Calculated properties

crystal; space group; system; theory; remark; result; experimental value
Ga₃Al₃Sb₂PAs₃; Cm, monoclinic; uniaxial [100] strain of -3%; HSE06; -; electron effective mass 0.25 mₑ; -
MgZn₃Hg₂S₆; P1, triclinic; -; HSE06; -; E_form -0.83 eV/atom; -
ZnSnCl₆; R3̄, rhombohedral; -; PBEsol; -; mean atomic volume 22.7 Å^3/atom; -
Fe₂Co₃Cu₃; P4̄m2, tetragonal; uniaxial [110] strain of +2%; EAM (force field); -; mean atomic volume 11.7 Å^3/atom; -
SrCr₄Se₈; R3̄m, rhombohedral; nonmagnetic calculation; r2SCAN; -; "density of states within about 0.4 eV of the Fermi energy 1.437 states/eV per atom; energy referenced to the state obtained from a ferromagnetic (FM) initial guess 1667 meV per Cr atom"; -
HfTi₂Pd₄Sb₄; Ama2, orthorhombic; -; PBEsol; -; theoretical Eg 0.60 eV; -
ScHfN; P6̄m2, hexagonal; at a pressure of 5 GPa; r2SCAN; -; density of states within about 0.2 eV of the Fermi energy 0.342 states/eV per atom; -
C₇H₃F₂Sb; P2₁/m, monoclinic; -; rVV10; -; mean atomic volume 13.1 Å^3/atom; -
Mn3Ge; P63/mmc; at 12 GPa; LDA; -; net magnetization 0.82 μB per atom; Mn3Ge (D0_22, I4/mmm) at ambient pressure: saturation moment per atom = 0.23 μB (298 K, composition Mn3.4Ge)
SnMgSSe; -; sheet, +2.25% biaxial strain in its plane; WC; doubtful; electron affinity 4.54 eV; -
SrCdGeSe₄; Ama2, orthorhombic; -; PET-OMat-S (machine-learned potential); -; E_form -0.90 eV/atom; -
full-Heusler MnCo₂Sn; -; under biaxial strain of +0.5% in the (111) plane; PBEsol; -; "length of lattice vector a 5.914 Å; crystallographic density Dx 9.360 g/cm³; mean NN distance 2.545 Å; shortest bond length from Co to its first coordination sphere 2.543 Å; longest Co–X distance (X = first-shell neighbor) 2.567 Å; relative change in the (111) interplanar spacing -0.305 %"; unstrained MnCo2Sn (L2_1 full Heusler, Fm-3m): a = 6 Å